- La2FeIr2 intermetallic (Immm): r2SCAN formation energy per atom -0.58 eV/atom
- LuScO3 (P63cm): r2SCAN with spin–orbit coupling r2SCAN gap with SOC 3.23 eV
- BaTiSeS2 (C2221): r2SCAN Ti quadrupolar coupling constant C_Q (absolute value) 20.3 MHz, max. NQR freq. (Ti) 4.19 MHz, main component V_zz of the EFG tensor at Se -9.45 ×10²¹ V/m², Se quadrupolar asymmetry parameter η_Q 0.37, main component V_zz of the EFG tensor at S 3.77 ×10²¹ V/m², S quadrupolar asymmetry parameter η_Q 0.11
- YAg7Ga5 (Imm2): r2SCAN ε_1 at 633 nm -18, imaginary part of the relative permittivity at 633 nm 24
- Na2SrSn4 intermetallic (C2/c): r2SCAN mass per unit volume 4.76 g/cc
- LaY2Cu6 intermetallic (P6/mmm): r2SCAN per-atom electron population of the occupied Cu(3d) states 9.7, occupied Cu 3d band centre relative to E_F -3.24 eV
- Cu2AuAsSe4 (I-42m): r2SCAN CIELAB lightness 69, CIELAB a* -7, b* 5, C* value in CIELAB color space 9
- C6H6I2N2O (P-1): r2SCAN+rVV10 formation energy per atom -0.17 eV/atom
- CaAl intermetallic (Cmcm): r2SCAN imaginary part of the dielectric constant due to interband transitions at 3 eV 8.5, imaginary part of the dielectric constant due to interband transitions at 5 eV 5.0
- SrAl2SnS6 (strontium aluminum tin sulfide) (C2/c): r2SCAN+rVV10 distance to the convex hull 64 meV atom⁻¹, cohesive energy (E_coh) 4.42 eV/atom, mass per unit volume 3.34 g/cc, E_form (SOC) -1.285 eV/atom
- Ta4Pd2N (tantalum palladium nitride) (Fd-3m): r2SCAN CIELAB lightness 78, CIELAB a* -2, b* 5, C* value in CIELAB color space 6
- plutonium (P21/m): r2SCAN volume per atom 24.4 Å³/atom [expt.: Pu (Fm-3m): volume 24.89 Å³/atom (diffraction)]
- CaPdO3 (calcium palladium oxide) (Cmcm): r2SCAN m_h* along c 1.1 m₀, hole effective mass along [100] 3.2 m₀
- CsGdZnTe3 (Cmcm): r2SCAN+rVV10 stiffness coefficient c11 53.1 GPa, stiffness coefficient c12 13.5 GPa, stiffness coefficient c13 8.5 GPa, stiffness coefficient c22 27.2 GPa, stiffness coefficient c23 10.4 GPa, stiffness coefficient c33 66.1 GPa
- Ca2Pd6Si3 (calcium palladium silicide) (P-62m): r2SCAN bulk modulus K 115 GPa
- Sm2Pd2Cd intermetallic (P4/mbm): r2SCAN absorption cross section per particle volume (C_abs/V) for a small sphere immersed in water, 400 to 700 nm 20 μm²/μm³, absorption cross section per particle volume (C_abs/V) for a small sphere immersed in water, 700 to 1350 nm 6.0 μm²/μm³
- KCdGeBr5 (C2/c): r2SCAN+rVV10 electron DOS effective mass 0.63 m₀, effective conduction band density of states (300 K) 1.3e+19 cm^-3, E_CB2 − E_CB1 0.46 eV, hole mass 0.94 m₀, density-of-states mass m_d* for holes 2.6 m₀, effective density of states at the valence band edge at 300 K 1.1e+20 cm^-3
- Au5Sn intermetallic (Cmmm): r2SCAN volume per atom 18.5 Å³/atom [expt.: Au5Sn (R32): volume 17.88 Å³/atom (diffraction)]
- CaAl2Te4 (Cccm): r2SCAN with spin–orbit coupling spin splitting ΔE_VB 0.00 meV, valence-band linear Rashba/Dresselhaus spin-splitting coefficient 0.00 eV Å, conduction band spin-splitting energy 0.00 meV, conduction-band spin-splitting coefficient α 0.00 eV Å
- C3H2Cl3N3 (P21/c): r2SCAN+rVV10 b-axis hole effective mass 4.6 m₀, hole effective mass along [100] 17 m₀
- RaRuF6 (radium ruthenium fluoride) (R-3m): r2SCAN volume per atom 15.4 Å³/atom
- Sc6RuP2 (P-62m): r2SCAN fractional change in magnetic moment per fractional change in volume 0.44, hydrostatic bulk modulus 93.9 GPa
- cobalt hydroxide fluoride (R3m): r2SCAN+U+rVV10 per-atom electron population of the occupied Co(3d) states 7.2, VBM-referenced center of mass of the occupied Co 3d partial DOS -2.32 eV, per-atom electron population of the occupied O(2p) states 5.2, VBM-referenced center of mass of the occupied O 2p partial DOS -3.94 eV, per-atom electron population of the occupied H(1s) states 0.3, VBM-referenced center of mass of the occupied H 1s partial DOS -6.84 eV
- TaPd12Au3 intermetallic (P4/mmm): r2SCAN Ta-5d N(E_F) per eV per Ta atom 0.47, Pd-4d N(E_F) per eV per Pd atom 0.82, Au-5d N(E_F) per eV per Au atom 0.21
- silver sulfate (Fd-3m): r2SCAN shifted to the HSE06 gap absorption threshold for vertical transitions at α = 10 μm⁻¹ 4.81 eV, 589 nm absorption coefficient due to k-conserving transitions 0.00 per μm, ideal solar cell efficiency η (thickness L = 0.5 μm, direct absorption) 0.2 %
- C8H14N4O4S2Zn (C2/c): r2SCAN+rVV10 per-atom electron population of the occupied Zn(3d) states 10, VBM-referenced center of mass of the occupied Zn 3d partial DOS -5.02 eV, per-atom electron population of the occupied C(2p) states 2.4, VBM-referenced center of mass of the occupied C 2p partial DOS -5.49 eV, per-atom electron population of the occupied O(2p) states 4.8, VBM-referenced center of mass of the occupied O 2p partial DOS -3.36 eV
- LaMgIn2Al (I-4m2): r2SCAN plasma frequency 3.34 eV, v_F,rms 4.31 ×10⁵ m/s, figure of merit ρ_0λ 21.5 ×10⁻¹⁶ Ω m², lowest Drude plasma frequency 3.15 eV, plasma frequency along the direction where it is highest 3.70 eV, ρλ product along the best axis 16.7 ×10⁻¹⁶ Ω m²
- Ba3Sn2P4 (barium tin phosphide) (P21/c): r2SCAN+rVV10 CBM effective mass 0.72 m₀
- La2Ni4InAs3 (lanthanum nickel indium arsenide) (P-4m2): r2SCAN d_NN(Ni–As) 2.36 Å, d_NN(Ni–In) 2.53 Å, d_NN(La–Ni) 3.14 Å
- Na2HfSi2O7 (P-1): r2SCAN formation energy per atom -3.03 eV/atom
- Zr8Ge2C3N3 (P-3m1): r2SCAN average partial charge on zirconium by Bader partitioning 1.81 e, average partial charge on germanium by Bader partitioning -1.18 e, average partial charge on carbon by Bader partitioning -2.06 e, average partial charge on nitrogen by Bader partitioning -1.97 e
- HfTaCo2Ir2Zn2 (P-4m2): r2SCAN Co quadrupolar coupling constant C_Q (absolute value) 6.80 MHz, max. NQR freq. (Co) 1.45 MHz